{"compound": "LaVO4", "space_group": "P21/c", "method": "r2SCAN+rVV10", "heat of formation [eV atom⁻¹]": -3.32}
{"compound": "spinel Cr2ZnS4", "method": "optB86b-vdW", "remark": "without LO-TO splitting", "highest optical phonon frequency at Γ [cm⁻¹]": 382}
{"compound": "MnP-type NiSi", "space_group": "Pnma", "experimental value": "volume = 12.10 Å³/atom (diffraction)", "method": "DFT-PBE", "volume per atom [A^3/atom]": 12.2}
{"compound": "zircon VTbO4", "experimental value": "C11 = 240 GPa, C12 = 55 GPa", "method": "hybrid DFT (HSE06)", "shear modulus of a randomly oriented polycrystal [GPa]": 53.2, "Young's modulus (isotropic average) [GPa]": 141, "Poisson's ratio of a randomly oriented polycrystal": 0.329, "C11 [GPa]": 248, "C12 [GPa]": 45.4, "C13 [GPa]": 87.9}
{"compound": "chalcopyrite AgGaSe2", "space_group": "I-42d", "experimental value": "band gap = 1.8 eV (chalcopyrite, 298 K)", "method": "HSE06+D3", "computed band-gap energy [eV]": 1.52}
{"compound": "scheelite-type BaMoO4", "space_group": "I41/a", "method": "BLYP", "remark": "the highest polar mode's", "transverse optical phonon frequency at the Γ point [cm⁻¹]": 774}
{"compound": "PdI2O6", "space_group": "#61", "system": "at the r2SCAN+rVV10 geometry", "method": "DD-RSH-CAM with spin-orbit coupling", "computed band-gap energy [eV]": 4.27}
{"compound": "Cs2W3O12Te", "space_group": "#173", "method": "DFT (r2SCAN)", "shear modulus of a randomly oriented polycrystal [GPa]": 29.6, "Young's modulus (isotropic average) [GPa]": 75.7, "Poisson's ratio of a randomly oriented polycrystal": 0.278, "C11 [GPa]": 157, "C12 [GPa]": 63.9, "C13 [GPa]": 29.6}